Calculated properties

AgMnInS3 in P1, (001) plane strained biaxially by +2% / DFT-HSE06 / calculated band gap: 1.7 eV
B3As2Sb in I-4m2 / HSE03 / calculated band gap: 1.3 eV
TiSnSe4 in P222_1, using the TiSnS4 cell parameters / AM05 / calculated band gap: 0.8 eV
M'-type YTaO4 / r2SCAN+rVV10 / calculated band gap: 4.6 eV; vs expt.: band gap = 5.1 eV (powder, absorption edge and luminescence excitation)
2H-SiC in P63mc / evGW0@r2SCAN / calculated band gap: 3.3 eV; vs expt.: band gap = 3.2 eV (2H)
In4SbN3 in P-43m / HISS / calculated band gap: 0.0 eV
NbPt2Ge3 in Pm / HSE03 / calculated band gap: 0.0 eV
GdGaO3 in C2/m / DFT-HSE06 / calculated band gap: 4.7 eV
Sr2CuO2Cl in R-3m / r2SCANh / calculated band gap: 3.8 eV
ordered AlSI0.5Br0.5 in P1 / HSE06+D3 / calculated band gap: 2.8 eV
Ba4N2HBr in R-3m, +1.5% biaxial strain in the (0001) plane, other dimensions held / DFT-HSE06 / calculated band gap: 2.0 eV
Mg6La4CdAg in Fmm2 / HSEsol / calculated band gap: 0.0 eV